With GAM, we obtain for Ni4Au3Si (space group P4/mmm) (under 9 GPa pressure) (remark: doubtful: the average over energy may be far from the value at the Fermi level itself, and can even change the other way) a density of states within about 0.2 eV of the Fermi level of 0.840 states/eV per atom.
With MACE-MPA-0 (machine-learned potential), we obtain for PtU2C2 (space group I4/mmm) a lowest optical phonon at the zone centre (negative if imaginary) of 82.96 cm⁻¹.
Calculations on Ni3Cu3V2 (space group Pmmm) with GAM yield a calculated band gap of 0.00 eV.
Calculations on aluminum (Al) with r2SCAN+rVV10 yield a density of states within about 0.2 eV of the Fermi level of 0.351 states/eV per atom and a mean Fermi velocity of 15.29 10⁵ m/s.
Calculations on ordered CuSr0.5Ca0.5MgSiN3 (space group C2) with HSE yield a density of 4.328 g/cm³, a mean distance to the nearest neighbour of 1.937 Å, a lattice constant a of 5.743 Å, a lattice constant b of 9.840 Å, a lattice constant c of 6.069 Å and a β of the conventional cell of 97.07 °.
With GGA-PBEsol, we obtain for Na2TiF6 (space group P-31m) an elastic constant C33 of 78.48 GPa, an elastic constant C44 of 33.14 GPa, a Poisson's ratio (Hill average) of 0.270, a longitudinal speed of sound in a polycrystal of 5.186 km/s, a transverse speed of sound in a polycrystal of 2.909 km/s and an elastic Debye temperature of 410.4 K.
With r²SCAN, we obtain for Pt4Ca5 (space group C2/m) (+2.25% (001) biaxial strain) an energy relative to the unstrained cell of 5.805 meV/atom and a mean in-plane stress, positive in tension of 1.771 GPa.
Calculations on C4H9Cl2F3O3PSSb (space group P21/c) with vdW-DF-cx (remark: doubtful: it includes the strain energy of another functional's geometry) yield an energy of formation of -0.73 eV per atom.
With rMS-RPBEl, we obtain for InTi3O (space group Cmcm) (under 9 GPa pressure) a density of states within about 0.2 eV of the Fermi level of 0.541 states/eV per atom.
Calculations on Au3CuNi2Pt6Ir4 (space group P1) (under 6 GPa pressure) with CHGNet 0.3.0 (machine-learned potential) yield a volume of 14.8 Å³ per atom.
Calculations on C2ZnN2Te2 (space group C2/m) (under 0.5 GPa pressure) with r2SCAN+rVV10 yield a volume of 21.8 Å³ per atom.
Calculations on SnRb2Po2 (space group Ibam) with optB88-vdW yield a calculated smallest direct gap of 1.121 eV.
Calculations on bcc sulfur hexafluoride (under 6 GPa pressure) with r2SCAN+D3(BJ) yield a calculated smallest direct gap of 7.200 eV.
Calculations on potassium hexaboride (KB6) (space group Pm-3m) with HSE yield a density of states within about 0.2 eV of the Fermi level of 0.134 states/eV per atom, a shear modulus (Hill average) of 115.2 GPa, a Young's modulus (Hill average) of 271.6 GPa, an elastic constant C11 of 379.1 GPa, an elastic constant C12 of 21.37 GPa and an elastic constant C44 of 85.22 GPa.
With PET-OMat-S (machine-learned potential), we obtain for Pb2SnSTe2 (space group C2/m) (Immm site ordering) an energy relative to the Imm2 order of 7.549 meV/atom.
With GGA-PBEsol, we obtain for Al4Cu2Rh (space group Cmmm) a volume of 14.3 Å³ per atom.
Calculations on Rb2I3BrF2 (space group Amm2) (Amm2 order with 0% unlike pairs) with GGA-PBEsol (remark: doubtful) yield a mean electronic relative permittivity of 3.934 and a long-wavelength refractive index (mean over directions) of 1.983.
Calculations on Li4Au4Ge (space group I4/mmm) with r²SCAN yield a density of 10.06 g/cm³, a mean distance to the nearest neighbour of 2.701 Å, a lattice constant a of 8.700 Å, a lattice constant c of 3.875 Å and a mean distance from the Li site to its 12 nearest neighbours of 2.904 Å.
With N12, we obtain for ZrSc2Cd (space group P4/mmm) (+1.5% (001) biaxial strain) (remark: doubtful) an energy relative to the unstrained cell of 1.805 meV/atom.
With DFT-LDA, we obtain for Cd2Ba7Li2P12O40 (space group P-1) (remark: doubtful: it includes the strain energy of another functional's geometry) an energy of formation of -2.83 eV per atom.
With rev-vdW-DF2, we obtain for Al4BN4As (space group R3m) a density of states within about 0.2 eV of the Fermi level of 0.090 states/eV per atom.
Calculations on zinc aluminate (ZnAl2O4) (space group P-42m) (in the CdAl2O4 lattice) with GGA-PBEsol yield a calculated smallest direct gap of 2.409 eV.
With GGA-PBEsol, we obtain for In4Ga2As3Sb3 (space group P3m1) an energy of formation of -0.09 eV per atom.
Calculations on L12 TiPt3 (space group Pm-3m) with GGA-PBEsol yield a reflectance at 589 nm of 58.64 %, a refractive index at 589 nm of 5.016, an extinction coefficient at 589 nm of 3.510, a refractive index at 193 nm of 1.266 and an extinction coefficient at 193 nm of 1.762.
Calculations on zinc silicate (Zn2SiO4) (space group I-42d) (-3% strain applied along the [001] axis) with GGA-PBEsol yield a static permittivity of 9.5. Measurements on unstrained Zn2SiO4 (R-3) find a static permittivity of 6.6 (polycrystal, millimetre-wave dielectric measurement).
With r2SCAN+D3(BJ), we obtain for Ga4Al4TeSe7 (space group P3m1) (-0.75% biaxial strain in the (0001) plane) a calculated band gap of 0.91 eV.
Calculations on ordered HfRuSi0.5Ge1.5 (space group Amm2) with r²SCAN yield a density of states within about 0.2 eV of the Fermi level of 0.294 states/eV per atom.
With MACE-MPA-0 (machine-learned potential), we obtain for Al3Ru4Ti (space group Cmmm) a bulk modulus of 198 GPa.
With DD-RSH-CAM, we obtain for C12H10Br2ZnN2O4 (space group P-1) (in the C12H10Cl2ZnN2O4 lattice) a calculated smallest direct gap of 5.204 eV.
Calculations on W3Si4 (space group I4/mmm) with r2SCAN+SOC yield a density of states within about 0.2 eV of the Fermi level of 0.169 states/eV per atom.
With GGA-PBEsol, we obtain for CuRu3Ta8 (space group P4/mmm) a lowest optical phonon at the zone centre (negative if imaginary) of 45.14 cm⁻¹.
Calculations on Hf3Ta2Co2 (space group C2/m) (at 4 GPa) with r²SCAN yield a density of states within about 0.2 eV of the Fermi level of 0.742 states/eV per atom.